Simulation summary

PBEsol run on Pd5Se2 [P-1], P substituting for Se, 1 in 8 finished: near-Fermi-level density of states (DOS, window half-width ≈ 0.4 eV) = 0.605 states/eV per atom
r2SCAN run on ordered Ga0.75Al0.25N [P3m1], nitrogen-site carbon (C_N) (site 8 of 8), with 12.5% carbon (remark: doubtful) finished: net spin magnetisation per cell = 0.281 μ_B, maximum local spin moment = 0.142 μ_B
LDA run on (10-10) MgAgCl3 surface [P-31m], film thickness 11.4 Å finished: valence band maximum below the vacuum level = 7.34 eV
HSE06 run on Ta3B2 [P4/mbm], tantalum-site vanadium (12-fold site), 1 of 18 replaced finished: near-Fermi-level density of states (DOS, window half-width ≈ 0.4 eV) = 0.225 states/eV per atom
r2SCAN run on Cd3PI3 [Pm], phosphorus-site silicon (Si_P), 1 of 4 replaced finished: net spin magnetisation per cell = 1 μ_B, maximum local spin moment = 0.239 μ_B
WC run on ferroelectric RDP (RbH2PO4), oxygen-site nitrogen (N_O) (next to 1 H and 1 P), 1 of 16 replaced finished: computed maximum gap around the Fermi energy = 3.849 eV, computed energy gap between occupied and unoccupied states = 1.360 eV
r2SCAN run on CdCN2 [R-3m], carbon-site boron (B_C), 1 of 16 replaced finished: lattice parameter along the a axis = 3.542 Å, c = 14.59 Å, mean dopant-site bond length (CN = 2) = 1.335 Å, relative variation of the volume per atom = -0.025 %
r²SCAN+rVV10 run on FeTi2Si2 [P4/mbm], (100) surface, 12.0 Å film (remark: doubtful) finished: near-Fermi-level density of states (DOS, window half-width ≈ 0.2 eV) = 0.583 states/eV per atom, spin polarization near the Fermi level = -11.43 %, maximum local spin moment = 2.629 μ_B
LDA run on MoVS3Se [Cm], two-dimensional structure, 2L finished: near-Fermi-level density of states (DOS, window half-width ≈ 0.2 eV) = 0.549 states/eV per atom
PBEsol run on CsCN4O2 [P-1] finished: volume per atom = 15.4 Å3/atom; vs observed: volume 15.01 Å³/atom (153 K, diffraction)
HSE06 run on (100) BaTiNiAs2 surface [I-4m2], film thickness 6.0 Å (remark: doubtful: the k-mesh, or the interpolation on it, may be too coarse) finished: work function Φ = 3.70 eV
optPBE-vdW run on (100) SnZn2Sb2 surface [I4cm], film thickness 16.6 Å (remark: doubtful: it includes the strain energy of another functional's geometry) finished: specific surface energy = 0.40 J/m2